| crystal | symmetry | system | functional | remark | calculated smallest direct gap [eV] | measured |
|---|---|---|---|---|---|---|
| cuprite red copper oxide | - | -1.5% uniaxial deformation along [111] | GW (G₀W₀@PBE) | doubtful: the result may have an error that comes from the set-up or the analysis | 1.060 | unstrained Cu2O (cuprite, Pn-3m): band gap = 2.17 eV (single crystal, 1.2 K, optical absorption) |
| KNaH2Te2 | Pm | - | HSE06@PBE | - | 2.914 | - |
| Zn8S2Se3Te3 | Pm | -3% biaxial strain in the (001) plane | PBE | - | 0.330 | - |
| rhombohedral Ga2O3 (gallium sesquioxide) | R3m | - | HSEsol | - | 3.622 | Ga2O3 (β, C2/m): smallest direct gap = 4.9 eV (ARPES) |
| orthorhombic Hf3SiO8 | Cmmm | - | HSE06 | - | 4.449 | - |
| trigonal Zn4S3O | P3m1 | under biaxial strain of -1% in the (0001) plane | HSE06 | - | 1.923 | - |
| trigonal ZnSiN2 (zinc silicon nitride) | P3m1 | under 9 GPa | LDA | - | 1.487 | - |
| orthorhombic Cd2Hg2ZnSe5 | Imm2 | - | r2SCAN0 | - | 1.719 | - |
| trigonal In3GaTeSe3 | P3m1 | +2% uniaxial deformation along [11-20] | GW (G₀W₀@PBE) | - | 0.634 | - |
| orthorhombic InAlO3 | Imma | under 9 GPa | SCAN | - | 2.961 | - |
| 3R-MoS2 | R3m | - | HSE06@PBE | - | 2.349 | - |
| 2H-WSe2 | P63/mmc | -1.5% biaxial strain in the (0001) plane | HSE03 | - | 2.183 | unstrained WSe2 (P63/mmc): smallest direct gap = 1.69 eV (0 K, reflectance of the A exciton) |